Simulation summary

Task: estimate the PBEsol result for CsRb3Se12 (P1) (remark: doubtful: it relaxed to a cell whose proportions differ from the given one's by over 8%).
Answer: atomic volume 31.7 Å^3/atom

Task: estimate the LDA result for PbSbO2I (Cmcm).
Answer: atomic volume 20.6 Å^3/atom

Task: estimate the PET-MAD-S 1.6 (machine-learned potential) result for tetragonal Sc10Ag8SnSi (#139).
Answer: atomic volume 20.1 Å^3/atom

Q: What does rVV10 give for monoclinic NbWSnS6 (#8)?
A: The atomic volume is 20.9 Å^3/atom.

Task: estimate the r2SCAN result for tetragonal MgS (#136).
Answer: atomic volume 23.5 Å^3/atom
In experiments on MgS (Fm-3m), the volume is 17.61 Å³/atom (diffraction).

Task: estimate the PBEsol result for CuAgGa2Se4 (I-4).
Answer: atomic volume 22.9 Å^3/atom

Task: estimate the PET-OMat-S (machine-learned potential) result for CrRu3 (Imm2).
Answer: atomic volume 13.3 Å^3/atom

Task: estimate the r²SCANh result for rhombohedral CsRbScAgF6 (#146).
Answer: atomic volume 17.6 Å^3/atom

Task: estimate the MACE-MPA-0 (machine-learned potential) result for trigonal BaMgInGa3 (#156).
Answer: atomic volume 25.2 Å^3/atom

Q: What does r2SCAN give for rhombohedral Au2Cu3InSn6 (#148)?
A: The atomic volume is 21.6 Å^3/atom.

Task: estimate the rev-vdW-DF2 result for monoclinic Ga6Te2Se3S (#8).
Answer: atomic volume 26.2 Å^3/atom

Task: estimate the r²SCAN+rVV10 result for Pb2CdO2Cl2 (C2/m).
Answer: atomic volume 21.4 Å^3/atom

Task: estimate the MACE-MPA-0 (machine-learned potential) result for orthorhombic InGa2As2Sb (#44).
Answer: atomic volume 27.6 Å^3/atom

Task: estimate the HSE06 result for orthorhombic SiCN2 (#31).
Answer: atomic volume 8.8 Å^3/atom

Q: What does r2SCAN give for Ba2CuO4 (I4/mmm)?
A: The atomic volume is 14.8 Å^3/atom.

Task: estimate the PBEsol result for rhombohedral CaLa2Ir (#166).
Answer: atomic volume 35.8 Å^3/atom

Q: What does PBEsol give for Cd2Sn2PSb3 (C2)?
A: The atomic volume is 31.7 Å^3/atom.

Q: What does SevenNet-l3i5 (machine-learned potential) give for tetragonal MgAg2SnSe4 (#121)?
A: The atomic volume is 28.4 Å^3/atom.

Q: What does PET-OMAD-S (machine-learned potential) give for orthorhombic Ag2TeS2Se (#36)?
A: The atomic volume is 25.7 Å^3/atom.

Q: What does rVV10 give for monoclinic Sn2GeCl8 (#14)?
A: The atomic volume is 26.3 Å^3/atom.

Task: estimate the r2SCAN result for orthorhombic La2GaAlSi4 (#38).
Answer: atomic volume 20.4 Å^3/atom

Task: estimate the HISS result for monoclinic Rh2NiAl3 (#10).
Answer: atomic volume 12.6 Å^3/atom

Q: What does r2SCAN give for tetragonal HfZr5Ru4 (#123)?
A: The atomic volume is 18.3 Å^3/atom.

Task: estimate the r2SCAN result for monoclinic PdAuBi4 (#14).
Answer: atomic volume 27.1 Å^3/atom

Task: estimate the optPBE-vdW result for orthorhombic SnSCNF (#62).
Answer: atomic volume 20.5 Å^3/atom

Q: What does SCAN give for PbSb2O6-type CaSb2O6?
A: The atomic volume is 13.3 Å^3/atom.
Experimentally, it has a volume of 13.27 Å³/atom (294 K, diffraction).

Q: What does PET-OMAD-S (machine-learned potential) give for hexagonal Hf4GaAsN2 (#187)?
A: The atomic volume is 15.1 Å^3/atom.

Task: estimate the PBEsol result for triclinic Na3Cu3P2Se4S4 (#1).
Answer: atomic volume 21.6 Å^3/atom

Task: estimate the optB88-vdW result for AtBr2Cl (Cmc21).
Answer: atomic volume 33.6 Å^3/atom

Q: What does PET-OMAD-S (machine-learned potential) give for orthorhombic InGaPAs (#17)?
A: The atomic volume is 24.0 Å^3/atom.

Q: What does r2SCAN give for monoclinic BeMg2ZnS4 (#5)?
A: The atomic volume is 19.5 Å^3/atom.

Task: estimate the rev-vdW-DF2 result for monoclinic Sn4Ge4SeS3Te4 (#8).
Answer: atomic volume 26.7 Å^3/atom